First-principles data

## ZnSb2 (P43212), (100) surface, 8.9 Å film
HSE12s results
theoretical bandgap: 1.4 eV

## triclinic Zn<sub>4</sub>Rh<sub>5</sub>Co<sub>3</sub>B<sub>4</sub> (P1, #1)
PBEsol results
theoretical bandgap: 0.0 eV

## monoclinic Al<sub>2</sub>In<sub>3</sub>P<sub>5</sub> (C2/m, #12), (110) facet, slab thickness = 14.1 Å
SOGGA results
theoretical bandgap: 0.0 eV
lab value: Al2In3P5 (alloy, P63mc): band gap = 2.23 eV (nanostructure, 300 K, photoluminescence)

## GaSc<sub>3</sub>O, thin (110)-oriented layer, about 13 Å thick, orientation given in the ordered crystal's axes, with bismuth in place of the outermost scandium
HSE06 results
theoretical bandgap: 0.0 eV

## Hg3Zn3SeS3Te2 (Cm)
r2SCAN results
theoretical bandgap: 0.4 eV

## CuCdGaS3 (Cm), (010) surface, 7.7 Å film
PBEsol results
theoretical bandgap: 1.3 eV

## In6HgTe4 (P-1), (110) surface, 4.0 Å film
PBEsol results
theoretical bandgap: 0.4 eV

## monoclinic Al<sub>7</sub>Ga<sub>5</sub> (C2/m, #12), (100) facet, slab thickness = 19.7 Å
r2SCAN results
theoretical bandgap: 0.0 eV

## TiTaCN (R3m), (11-20) surface, 4.6 Å film
BEEF-vdW results
theoretical bandgap: 0.0 eV

## monoclinic GeSeTe (C2/m, #12)
HSE06+D3(BJ) results
theoretical bandgap: 0.0 eV

## NiPt<sub>5</sub>, thin (010)-oriented layer, t ≈ 12 Å, outermost Pt atoms replaced with Ir
PBEsol+DMFT results
theoretical bandgap: 0.0 eV

## rhombohedral MgCaP<sub>2</sub>Se<sub>6</sub> (R3, #146), two-dimensional (2D) nanosheet, 4L
HSE06+D3 results
theoretical bandgap: 3.2 eV

## PdAu3Sn6 (P3m1)
HSE06 results
theoretical bandgap: 0.0 eV

## Hf5C4N (C2/m), (100) surface, 9.4 Å film
PBEsol results
theoretical bandgap: 0.0 eV

## SrMgPt2Si2 (P-3m1), (11-20) surface, 8.5 Å film
r2SCAN+D3(BJ)-ATM+SOC results
theoretical bandgap: 0.0 eV

## In2Al3As4Bi (I-4m2)
HSEsol results
theoretical bandgap: 0.8 eV

## GaSnBi (I4mm), (100) surface, 12.0 Å film
WC results
theoretical bandgap: 0.0 eV

## tetragonal Ga<sub>2</sub>Ni<sub>2</sub>Sr (I4/mmm, #139), (100) facet, slab thickness = 12.4 Å
PBEsol results
theoretical bandgap: 0.0 eV

## trigonal SnBa<sub>2</sub>Te<sub>3</sub> (P-3m1, #164), (11-20) facet, slab thickness = 7.1 Å
PBEsol results
theoretical bandgap: 0.6 eV

## tetragonal Sn<sub>6</sub>Fe<sub>4</sub>Mg (I-42m, #121), (001) facet, slab thickness = 9.5 Å
HISS results
theoretical bandgap: 0.0 eV

## AgPd<sub>5</sub>, thin (010)-oriented layer, t ≈ 12 Å, outermost Pd atoms replaced with Ni
r2SCAN results
theoretical bandgap: 0.0 eV

## rhombohedral Hg<sub>2</sub>Cd<sub>3</sub>S<sub>2</sub>Te<sub>3</sub> (R3m, #160), (11-20) facet, slab thickness = 8.8 Å
HISS results
theoretical bandgap: 2.1 eV

## hexagonal RuBa<sub>3</sub>N<sub>3</sub> (P6<sub>3</sub>/m, #176), (0001) facet, slab thickness = 10.9 Å
HISS results
remark: doubtful: the gap is so narrow that the bands may be crossed or inverted
theoretical bandgap: 0.0 eV

## monoclinic WZrBaN<sub>4</sub> (P2<sub>1</sub>/m, #11), (110) facet, slab thickness = 8.0 Å
r2SCAN+SOC results
remark: doubtful: the cells may differ in a second way, such as a distortion that only some of them made, so their differences needn't come from the stated change
theoretical bandgap: 2.1 eV

## monoclinic Ti<sub>3</sub>Hf<sub>2</sub>Ge<sub>4</sub> (P2<sub>1</sub>/c, #14), (010) facet, slab thickness = 13.7 Å
HSE06 results
theoretical bandgap: 0.0 eV

## monoclinic Zr<sub>2</sub>Hf<sub>2</sub>MgSr<sub>3</sub>Sb<sub>8</sub> (C2/m, #12)
HSE06 results
theoretical bandgap: 0.0 eV

## orthorhombic InKS (Cmcm, #63), (001) facet, slab thickness = 6.0 Å
HISS results
theoretical bandgap: 2.2 eV

## tetragonal AuPt<sub>4</sub> (I4/m, #87), (101) facet, slab thickness = 10.0 Å
HSE06 results
theoretical bandgap: 0.0 eV

## cubic BiIrSc (F-43m, #216), (110) facet, slab thickness = 9.0 Å
LDA results
theoretical bandgap: 0.0 eV

## rhombohedral Lu<sub>4</sub>Sr<sub>2</sub>BaO<sub>9</sub> (R3, #146)
PBEsol results
theoretical bandgap: 3.3 eV

## BaSrCrO4 (P21/m), (010) surface, 11.5 Å film
HISS results
theoretical bandgap: 4.1 eV

## tetragonal Fe<sub>2</sub>GeSi (P4/mmm, #123), (110) facet, slab thickness = 5.9 Å
mTASK results
theoretical bandgap: 0.0 eV